DFT results

With DFT (PBEsol), we obtain for Fe2NiPd (P4/nmm) a density of states within about 0.2 eV of the Fermi energy of 0.737 states/eV per atom, a spin polarization near the Fermi level of -55.63 %, a maximum local spin moment of 2.776 μ_B, an E_MAE (easy axis > 0) of 0.043 meV/atom, a K_MCA (> 0 for an easy axis) of 0.571 MJ/m³ and an orbital magnetic moment of the most magnetic element of 0.061 μ_B.

With AM05, we obtain for MgPd4Pt4 (I4/mmm) a density of states within about 0.2 eV of the Fermi energy of 1.221 states/eV per atom.

Calculations on AgSbTe2 (silver antimony ditelluride) (R-3m) with hybrid DFT (HSE06) yield a density of states within about 0.2 eV of the Fermi energy of 0.166 states/eV per atom and a ⟨v_F⟩ of 6.086 10⁵ m/s.

With OFR2, we obtain for Ta2SiSeTe (P3m1) a density of states within about 0.2 eV of the Fermi energy of 0.270 states/eV per atom.

With rev-vdW-DF2, we obtain for a two-dimensional structure of GeSeTe (keeping the PtSeTe lattice) (remark: doubtful: a control may not isolate what it is meant to, or may not be quite as described) a density of states within about 0.2 eV of the Fermi energy of 0.851 states/eV per atom.

With DFT (LDA), we obtain for Sr3Ga (P4/mmm) a density of states within about 0.2 eV of the Fermi energy of 0.942 states/eV per atom and a ⟨v_F⟩ of 2.942 10⁵ m/s.

With DFT (PBEsol), we obtain for YCu (Cmcm) a density of states within about 0.2 eV of the Fermi energy of 0.827 states/eV per atom, a ⟨v_F⟩ of 3.153 10⁵ m/s, a VRH shear modulus G of 18.66 GPa, an E_VRH of 51.61 GPa, a Hill-averaged Poisson ratio of 0.383 and a longitudinal sound speed in the polycrystalline material of 4.015 km s⁻¹. As measured, YCu (Pm-3m) has a Poisson's ratio of 0.3 (from measured elastic constants).

With DFT (r2SCAN), we obtain for RePtS3Se (P3m1) (keeping the TaPtS3Se lattice) a density of states within about 0.2 eV of the Fermi energy of 0.422 states/eV per atom, a spin polarization near the Fermi level of 83.13 % and a maximum local spin moment of 0.719 μ_B.

With DFT (r2SCAN), we obtain for V3Mo2 (R-3m) (+1.5% uniaxial strain along [11-20]) a density of states within about 0.2 eV of the Fermi energy of 0.887 states/eV per atom, an energy relative to the unstrained structure of 1.691 meV/atom and a σ (uniaxial, tension positive) of 2.046 GPa.

Calculations on InGa2 (I4/mmm) (+2% (001) biaxial strain) with DFT (r2SCAN) yield a density of states within about 0.2 eV of the Fermi energy of 0.403 states/eV per atom and a ⟨v_F⟩ of 14.11 10⁵ m/s.

With BLYP, we obtain for PtAu2AgIn2 (R3m) a density of states within about 0.2 eV of the Fermi energy of 0.379 states/eV per atom.

Calculations on Zn2InSb2 (I4/mmm) (-2.4% (110) biaxial strain) with r2SCAN+SOC yield a density of states within about 0.2 eV of the Fermi energy of 0.339 states/eV per atom, an energy relative to the unstrained structure of 1.923 meV/atom and an avg. in-plane stress (+ = tension) of -0.650 GPa.

With DFT (LDA), we obtain for In3Se4 (R-3m) (under 1 GPa) a density of states within about 0.2 eV of the Fermi energy of 0.163 states/eV per atom.

Calculations on K2Au (P6/mmm) (on the lattice of K2Cu) with LAK yield a density of states within about 0.2 eV of the Fermi energy of 0.369 states/eV per atom and a ⟨v_F⟩ of 6.446 10⁵ m/s.

With hybrid DFT (HSE06), we obtain for Y4SeO2 (R-3m) a density of states within about 0.2 eV of the Fermi energy of 0.316 states/eV per atom.

Calculations on Zr5TaSi4 (P4/m) (+1.2% (001) biaxial strain) with DFT (r2SCAN) yield a density of states within about 0.2 eV of the Fermi energy of 0.609 states/eV per atom, an energy relative to the unstrained structure of 4.646 meV/atom and an avg. in-plane stress (+ = tension) of 3.370 GPa.

Calculations on ZrIrSn (P-62m) with r2SCAN+SOC yield a density of states within about 0.2 eV of the Fermi energy of 0.194 states/eV per atom.

Calculations on Nb8Os (I4/mmm) with MN12-L yield a density of states within about 0.2 eV of the Fermi energy of 0.978 states/eV per atom.

Calculations on ordered Cd0.5Zn0.5CuO2 (Cmmm) with DFT (LDA) yield a density of states within about 0.2 eV of the Fermi energy of 0.416 states/eV per atom.

Calculations on AgInSn (C2/m) with TM yield a density of states within about 0.2 eV of the Fermi energy of 0.447 states/eV per atom.

With hybrid DFT (HSE06), we obtain for NaSnBi (P63mc) (keeping the NaSnSb lattice) a density of states within about 0.2 eV of the Fermi energy of 0.057 states/eV per atom.

Calculations on RhPt5 (P4/mmm) with AM05 yield a density of states within about 0.2 eV of the Fermi energy of 1.841 states/eV per atom.

With TM, we obtain for UFe2Si2 (I4/mmm) (+2.25% (001) biaxial strain) a density of states within about 0.2 eV of the Fermi energy of 0.756 states/eV per atom, a spin polarization near the Fermi level of 36.40 % and a maximum local spin moment of 1.708 μ_B.

With SCAN, we obtain for Sb2Te3 (R-3m) (on the lattice of Pt2Te3) (remark: doubtful) a density of states within about 0.2 eV of the Fermi energy of 0.374 states/eV per atom.

With WC, we obtain for Ga5NAs3Bi (R3m) a density of states within about 0.2 eV of the Fermi energy of 0.094 states/eV per atom.

With MVS, we obtain for TaRhCu2Ni2 (Imm2) a density of states within about 0.2 eV of the Fermi energy of 0.636 states/eV per atom.

With DFT (r2SCAN), we obtain for Pt4CuAl5 (P4/mmm) a density of states within about 0.2 eV of the Fermi energy of 0.268 states/eV per atom.

With HSE12s, we obtain for MnIrP (P-62m) a density of states within about 0.2 eV of the Fermi energy of 0.239 states/eV per atom, a spin polarization near the Fermi level of 7.49 % and a maximum local spin moment of 4.424 μ_B.

Calculations on SrAuAs (P-6m2) with DFT (LDA) yield a density of states within about 0.2 eV of the Fermi energy of 0.148 states/eV per atom.

With DFT (r2SCAN), we obtain for Cr2FeGaN (P4/mmm) (-1.2% (001) biaxial strain) a density of states within about 0.2 eV of the Fermi energy of 0.670 states/eV per atom, a spin polarization near the Fermi level of -14.34 %, a maximum local spin moment of 2.236 μ_B, an orbital magnetic moment of the most magnetic element of 0.061 μ_B, an energy relative to the unstrained structure of 2.939 meV/atom and an avg. in-plane stress (+ = tension) of -3.200 GPa.

Calculations on Cd4MgO5 (I4/m) with DFT (PBEsol) yield a density of states within about 0.2 eV of the Fermi energy of 0.117 states/eV per atom.

With DFT (LDA), we obtain for PtCo4Al5 (P4/m) a density of states within about 0.2 eV of the Fermi energy of 0.601 states/eV per atom, a spin polarization near the Fermi level of 25.81 % and a maximum local spin moment of 0.259 μ_B.